{"formula": "rhombohedral La2AlTe", "sg": "#166", "xc": "DFT-HSE06", "energy of formation [eV/atom]": -1.0}
{"formula": "monoclinic AlAsO4", "sg": "#5", "xc": "MACE-MPA-0 (machine-learned potential)", "shear modulus (Hill average) [GPa]": 24.36, "Young's modulus (Hill average) [GPa]": 49.51, "highest zone-centre vibration of the computed cell [cm⁻¹]": 1007, "energy relative to the C2221 order [meV/atom]": 147.8, "Poisson's ratio (Hill average)": 0.016, "longitudinal speed of sound in a polycrystal [km/s]": 4.262}
{"formula": "hexagonal CaInSb", "sg": "#194", "case": "pressure: 2 GPa", "xc": "DFT-HSE06", "volume [Å³/atom]": 28}
{"formula": "tetragonal RbNa2MnO4", "sg": "#82", "case": "lattice parameters set to RbNa2ReO4 values", "xc": "rMS-RPBEl", "largest spin moment on one atom [μB]": 1.597}
{"formula": "monoclinic InGaB2As4", "sg": "#8", "case": "pressure: 5 GPa", "xc": "DFT (LDA)", "remark": "doubtful: the gap is so narrow that the bands may be crossed or inverted", "calculated band gap [eV]": 0.0}
{"formula": "tetragonal Ta5Sn3", "sg": "#140", "xc": "SG4", "remark": "doubtful: the average over energy may be far from the value at the Fermi level itself, and can even change the other way", "density of states within about 0.4 eV of the Fermi level [states/eV per atom]": 0.573}
{"formula": "orthorhombic Cs2SnBrCl3I2", "sg": "#39", "xc": "PBE0-1/3", "calculated band gap [eV]": 3.4}
{"formula": "monoclinic Cs2PbZn2S4", "sg": "#12", "case": "(001) biaxial strain, ε = +1.6%", "xc": "SCAN", "calculated smallest direct gap [eV]": 1.996}
{"formula": "hexagonal MgSc2N", "sg": "#194", "xc": "MACE-MPA-0 (machine-learned potential)", "volume [Å³/atom]": 18}
{"formula": "orthorhombic SrZrSe3", "sg": "#62", "case": "uniaxial strain ε = +1% along [001]", "xc": "DFT-PBEsol", "remark": "doubtful: the gap is so narrow that the bands may be inverted", "mean electron mass [m_e]": 0.43}
{"formula": "trigonal SiSn", "sg": "#164", "xc": "M06-SX", "remark": "doubtful", "calculated smallest direct gap [eV]": 0.807}
{"formula": "orthorhombic Al2PAs", "sg": "#31", "case": "uniaxial strain ε = -2.4% along [010]", "xc": "GW (G0W0 from HSE06)", "calculated smallest direct gap [eV]": 2.324}
{"formula": "orthorhombic Mg2Pb3S3Se2", "sg": "#44", "case": "under biaxial strain of +2% in the (001) plane, other dimensions fixed", "xc": "DFT-PBEsol", "hole mass (harmonic mean over directions) [m_e]": 0.267, "energy relative to the unstrained cell [meV/atom]": 7.590, "mean in-plane stress, positive in tension [GPa]": 2.511}
{"formula": "hexagonal Mo3InC2", "sg": "#194", "xc": "AM05", "density of states within about 0.4 eV of the Fermi level [states/eV per atom]": 0.687}
{"formula": "monoclinic PdPt3Si4", "sg": "#8", "xc": "PET-OMat-S (machine-learned potential)", "volume [Å³/atom]": 15}
{"formula": "orthorhombic MgHg2ZnTe4", "sg": "#25", "xc": "AM05", "hole mass (harmonic mean over directions) [m_e]": 0.142}
{"formula": "triclinic C2H5N11O2", "sg": "#2", "case": "pressure: 4.5 GPa", "xc": "PET-OMat-S+D3(BJ) (machine-learned potential)", "volume [Å³/atom]": 9, "experimental value": "C2H5N11O2 (P-1) at ambient pressure: volume = 10.44 Å³/atom (153 K, diffraction)"}
{"formula": "orthorhombic HfZr2Ru4Ge4", "sg": "#71", "xc": "PET-OMat-S (machine-learned potential)", "bulk modulus [GPa]": 174}
{"formula": "trigonal Hf4TiS4Se6", "sg": "#156", "xc": "vdW-DF3-opt1", "volume [Å³/atom]": 23}
{"formula": "orthorhombic NbRu2Co", "sg": "#25", "xc": "optB88-vdW", "density of states within about 0.2 eV of the Fermi level [states/eV per atom]": 1.129}
{"formula": "Na6CdSn2", "sg": "C2/m", "xc": "revTPSS", "volume [Å³/atom]": 29}
{"formula": "tetragonal Mg2Hg2ZnSe5", "sg": "#119", "xc": "DFT-r2SCAN", "energy of formation [eV/atom]": -0.8}
{"formula": "Na2Sc2As2O", "sg": "I4/mmm", "case": "+3.6% uniaxial strain along [001], other dimensions held", "xc": "DFT-HSE06", "remark": "doubtful", "calculated smallest direct gap [eV]": 0.277}
{"formula": "Ta2W3C2N3", "sg": "P3m1", "xc": "MACE-MPA-0 (machine-learned potential)", "lowest optical phonon at the zone centre (negative if imaginary) [cm⁻¹]": 50.19}
{"formula": "Cs4Ag2PAs", "sg": "Amm2", "case": "-1.6% biaxial strain in the (100) plane", "xc": "PET-MAD-S 1.6 (machine-learned potential)", "volume [Å³/atom]": 35}
{"formula": "orthorhombic In4SnSb2Se", "sg": "#39", "xc": "DFT-PBEsol", "volume [Å³/atom]": 34}
{"formula": "tetragonal Ti4RuPt", "sg": "#123", "xc": "DFT-r2SCAN", "density of states within about 0.2 eV of the Fermi level [states/eV per atom]": 0.595}
{"formula": "orthorhombic Cd2Pb2SSe2Te", "sg": "#38", "xc": "vdW-DF-C09", "hole mass (harmonic mean over directions) [m_e]": 0.574}
{"formula": "tetragonal NpFe2Si2", "sg": "#139", "case": "(001) biaxial strain, ε = +1.5%", "xc": "SCAN+rVV10", "net moment [μB/atom]": 0.5}
{"formula": "hexagonal MgAl2B6", "sg": "#191", "xc": "SG4", "energy of formation [eV/atom]": -0.1}
{"formula": "orthorhombic CdHg2ZnO4", "sg": "#65", "xc": "DFT-r2SCAN", "density of states within about 0.2 eV of the Fermi level [states/eV per atom]": 0.141}
{"formula": "LuScTe2", "sg": "P-3m1", "xc": "PET-OMat-S (machine-learned potential)", "lowest optical phonon at the zone centre (negative if imaginary) [cm⁻¹]": 31.00}